{"compound": "MgZn2O3", "space_group": "Cmc21", "system": "Cmc21 ordering, 56% unlike pairs", "method": "PBE+D3(BJ)", "calculated band gap [eV]": 1.4, "measured": "MgZn2O3 (alloy, P63mc): band gap 3.99 eV (film, optical transmission)"}
{"compound": "corundum-type Mg4Ta2O9", "system": "(11-20) in-plane biaxial strain of +2.4%", "method": "HSE06@PBE", "calculated band gap [eV]": 6.2}
{"compound": "FeAu2Ni", "space_group": "P4/mmm", "method": "r2SCAN", "remark": "not the ground state", "net moment [μB per atom]": 1.0}
{"compound": "AuAl", "space_group": "R-3m", "method": "PBEsol", "density of states within about 0.2 eV of the Fermi level [states/eV per atom]": 0.347, "mean Fermi velocity [10⁵ m/s]": 10.46, "shear modulus (Hill average) [GPa]": 21.47, "Young's modulus (Hill average) [GPa]": 60.70, "elastic constant C11 [GPa]": 113.4, "elastic constant C12 [GPa]": 100.6}
{"compound": "TaCoNiAl", "space_group": "P4mm", "method": "PBE", "energy of formation [eV per atom]": -0.4}
{"compound": "ordered CdIn0.5Ga1.5O4", "space_group": "R-3m", "method": "MACE-MPA-0 (machine-learned potential)", "bulk modulus [GPa]": 139}
{"compound": "Mg6GaSb", "space_group": "Pmm2", "method": "PBE+D3(BJ)", "density of states within about 0.2 eV of the Fermi level [states/eV per atom]": 0.369}
{"compound": "WMoS4", "system": "sheet, -0.75% uniaxial strain along a shortest lattice vector", "method": "HSE06", "electron affinity [eV]": 4.0}